formula & space group & system & experimental value & theory & result \\
\hline
Y2ZnGaSiAsO2 & R3m & - & - & r2SCAN+rVV10 & heat of formation -1.9 eV atom⁻¹ \\
cubic perovskite strontium titanium trioxide & - & (100) surface plane & SrTiO3 (cubic perovskite, Pm-3m): ionisation energy = 7.5 eV ((001) face, photoelectron spectroscopy) & DFT (r2SCAN) & valence band maximum below the vacuum level 4.2 eV \\
Cd$_{4}$Te$_{3}$S & P3m1 & - & - & DFT (r2SCAN) & magnetic moment per atom 0.0 μ_B/atom \\
Nb$_{3}$V$_{5}$O$_{20}$ & P4/n & - & - & r2SCAN+U & volume 13 Å³/atom \\
Be$_{2}$Ge$_{3}$O$_{8}$ & Pmn2$_{1}$ & - & - & hybrid DFT (HSE06) & computed minimum vertical gap between the valence and conduction bands 3.90 eV \\
Sn$_{5}$TeS$_{4}$ & Cc & - & - & DFT (r2SCAN) & computed energy gap 1.1 eV \\
Hf$_{2}$CI$_{2}$ & P-3m1 & - & - & DFT (r2SCAN) & volume 23 Å³/atom \\
Ba2GeTe & Cmcm & - & - & r2SCAN+rVV10 & shear modulus 18 GPa; E 46 GPa \\
ScHf$_{7}$Os$_{8}$ & P4/mmm & - & - & the Boltzmann equation for a metal (on r2SCAN's electron-phonon coupling, with PBEsol's spin-orbit correction) & electron λ$_{mfp}$ (300 K, r2SCAN, any SOC correction applied) 79.9 nm; phonon contribution to the electrical resistivity at 300 K at the r2SCAN level, with any spin-orbit coupling (SOC) correction included 3.50 μΩ·cm; ρ(300 K) for 8 nm × 8 nm wire (r2SCAN, SOC-corrected where applicable) 27.8 μΩ·cm; electron mean free time in the Drude model at 300 K 85.2 fs; ratio of worst-direction to best-direction resistivity in r2SCAN, after any SOC correction 1.13; electrical resistivity due to phonon scattering at 300 K in the direction of highest conductivity (r²SCAN plus any spin-orbit coupling correction) 3.24 μΩ·cm \\
La$_{2}$Rh$_{3}$PdGe$_{4}$ & P-4m2 & - & - & DFT (r2SCAN) & heat of formation -0.9 eV atom⁻¹ \\
BaAcH4 & P4/mmm & - & - & DFT (r2SCAN) & heat of formation -0.6 eV atom⁻¹ \\
Ca2Th4P5 & P-3m1 & - & - & DFT (r2SCAN) & photon-energy span of the hyperbolic band 0.00 eV; chroma in the L*a*b* color space 7; CIE 1976 lightness (L*) 55; a* -1; CIE b* -7; smallest principal value of ħω_p 1.37 eV \\
zincblende gallium monoarsenide & F-43m & - & thermal conductivity = 0.46 W/(cm K) (300 K) & DFT (r2SCAN) & κ$_{lat}$ along the a axis at 300 K from the phonon Boltzmann equation in r2SCAN 44.31 W/(m K); κ$_{ph}$(300 K) parallel to b from the Peierls–Boltzmann equation at the r²SCAN level 44.31 W/(m K); lattice thermal conductivity along [001] at 300 K obtained by solving the BTE with r2SCAN force constants 44.31 W/(m K); Λ at κ$_{cum}$/κ$_{L}$ = 0.5 (r2SCAN phonon BTE, 300 K) 180.4 nm; mean κ$_{lat}$ at 300 K with no phonon–isotope scattering (r2SCAN phonon BTE) 45.36 W/(m K); τ$_{4ph}$⁻¹/τ$_{tot}$⁻¹ for heat-carrying modes (r2SCAN-BTE, T = 300 K) 10.3 % \\
CaPt$_{3}$O$_{6}$ & Immm & - & - & Boltzmann equation in r2SCAN & off-diagonal fraction κ$_{OD}$/κ$_{L}$ at 300 K (BTE, r2SCAN) 2.76 %; κ$_{L}$ anisotropy (max/min) at 300 K from the r²SCAN phonon BTE 1.23; lattice thermal conductivity along the least conductive direction at 300 K (BTE, r2SCAN) 10.56 W/(m K); average relative linewidth ⟨Γ/ω⟩ at 300 K from the r2SCAN phonon Boltzmann equation 1.84 %; κ$_{l}$,avg (300 K, phonon BTE, r2SCAN) 12.00 W/(m K) \\
Ga$_{3}$OBr$_{5}$ & P-1 & (001) surface plane & - & r2SCAN+rVV10 & γ$_{surf}$ 0.1 J/m^2 \\
CuCdSi$_{3}$Sb$_{5}$ & P1 & - & - & hybrid DFT (HSE06) & computed energy gap 0.6 eV \\
FeAl$_{3}$N$_{4}$ & P-43m & - & - & DFT (r2SCAN) & density ρ 3.73 g/cm3; energy relative to the most stable decomposition products 90 meV/atom; crystal binding energy relative to isolated atoms 5.49 eV atom⁻¹ \\
Ba$_{3}$LaZr$_{2}$Ti$_{2}$N$_{8}$ & Cm & - & - & DFT (r2SCAN) & compression modulus 112 GPa \\
Ba4PdAs2 & R-3m & - & - & r2SCAN+rVV10 & computed energy gap 0.0 eV \\
HfSnO4 & P2/c & - & - & DFT (r2SCAN) & density ρ 8.27 g/cm3; energy relative to the most stable decomposition products 29 meV/atom; crystal binding energy relative to isolated atoms 6.30 eV atom⁻¹ \\
ScGe$_{3}$ & Cmcm & (151) surface plane & - & DFT (r2SCAN) & γ$_{surf}$ 1.1 J/m^2 \\
Bi$_{8}$Fe$_{5}$Cr$_{3}$O$_{24}$ & P1 & - & - & r2SCAN+U & maximum magnetic moment on an individual atom 3.91 Bohr magnetons; magnetic polarization J 0.05 T; energy gain of the FM state over the most stable alternative spin configuration -89 meV per magnetic atom \\
Ba$_{4}$ZnGaN$_{4}$ & Cmmm & - & - & r2SCAN+rVV10 & heat of formation -0.6 eV atom⁻¹ \\
Cd$_{2}$SiTe$_{4}$ & I-4 & - & - & DD-RSH-CAM with spin-orbit coupling & computed energy gap 1.8 eV \\